Simulation summary

Compound	Symmetry	System	experimental value	Theory	Remark	Result
Pb2SiO4	Pnma	-	-	LDA	-	calculated direct band gap 3.180 eV
PdAg2Sn4	C2/m	-	-	PBEsol	without LO-TO splitting	highest Γ-point phonon frequency 187 cm⁻¹
K2HgSiTe4	P4_2/mcm	0% unlike-species pairs, P-42m ordering	-	HSE12	-	calculated band gap 0.83 eV
NiPd4In	Cmmm	-	-	r2SCAN+rVV10	-	magnetization M 0.19 Bohr magnetons per atom
ordered CrAl0.5In0.5Se3	Cm	alternating spin-up and spin-down (001) planes	-	LDA	-	magnetization M 0.00 Bohr magnetons per atom
SrCrF6	R-3m	-	-	PBEsol	-	largest local magnetic moment (spin contribution) 1.603 Bohr magnetons
Ga2Te3	I4_1md	-	-	PBEsol	-	mean atomic volume 34.4 A^3/atom
TiPt3	Pmmn	-	-	LDA	-	density of electronic states g(E) within roughly 0.2 eV on either side of the Fermi level 0.444 states/eV per atom
FePtB2	Amm2	on the lattice of FeCoB2	-	PBEsol	-	magnetization M 0.15 Bohr magnetons per atom
rhombohedral KNbO3	-	-	KNbO3 (P4mm): volume 12.98 Å³/atom (diffraction)	PBEsol	-	mean atomic volume 12.8 A^3/atom
Cu3In	Pmmn	-	-	HSE06	-	density of electronic states g(E) within roughly 0.2 eV on either side of the Fermi level 0.282 states/eV per atom
La2STeH2	P-3m1	+3% [1-100] uniaxial strain	-	MVS	-	average electron effective mass 0.40 m_0
ScPd2	Fd-3m	-	-	PBEsol	-	Hill shear modulus 59.40 GPa; modulus of elasticity (Hill average) 157.9 GPa; c11 206.4 GPa; c12 127.4 GPa; c44 78.11 GPa; Poisson's ratio (Voigt–Reuss–Hill average) 0.329
ordered Hg0.5Cd0.5Te	P6_3mc	-	-	PET-OMAD-S (machine-learned potential)	-	bulk modulus B_0 39 GPa
ordered Zr1.5Ti1.5Ga	P-6m2	-	-	MACE-MPA-0 (machine-learned potential)	-	lowest optical phonon frequency at Γ (imaginary shown as negative) 80.73 cm⁻¹
CaPt2GaSn	P4/nmm	-	-	r2SCAN	-	ΔE_f -0.85 eV atom⁻¹
ordered Hg0.4Mg0.6Se	R3m	-	-	HSE06	-	calculated direct band gap 1.034 eV
CrRuIrGa	R3m	+2% [1-100] uniaxial strain	-	r2SCAN	-	magnetization M 0.00 Bohr magnetons per atom
Os2Fe4GaSn	Amm2	+1.2% biaxial strain in the (010) plane	-	PBEsol	-	lattice constant a 4.327 angstrom; b-axis lattice constant 5.295 angstrom; unit-cell parameter c 9.444 angstrom; crystallographic density D_x 12.16 g cm⁻³; mean nearest-neighbour (NN) spacing 2.534 angstrom; shortest bond length from Os to its first coordination sphere 2.578 angstrom
MgSiS3	C2/c	-	-	r2SCAN	-	ΔE_f -1.08 eV atom⁻¹
Zn2Si	Fm-3m	-	-	PET-OMAD-S (machine-learned potential)	-	Hill shear modulus 9.23 GPa; modulus of elasticity (Hill average) 26.72 GPa; c11 93.04 GPa; c12 82.07 GPa; c44 13.07 GPa; Poisson's ratio (Voigt–Reuss–Hill average) 0.448
CoPt7	Fm-3m	-	-	EAM (force field)	-	polycrystalline longitudinal sound velocity 4.382 km s⁻¹; isotropic aggregate V_S 1.934 km s⁻¹; θ_D from the mean sound velocity 266.5 K
Rb3CrTe4	I-43m	-0.5% equibiaxial strain in (001)	-	PBEsol	-	density of electronic states g(E) within roughly 0.2 eV on either side of the Fermi level 0.519 states/eV per atom; spin polarization ratio near the Fermi energy 99.80 %; largest local magnetic moment (spin contribution) 1.409 Bohr magnetons; E(ε) − E(0) 0.184 meV per atom; mean in-plane stress σ_∥ (positive = tensile) -0.146 GPa
Ti4NiAg	P4/mmm	-2% equibiaxial strain in (110)	-	HSEsol	-	mean atomic volume 15.0 A^3/atom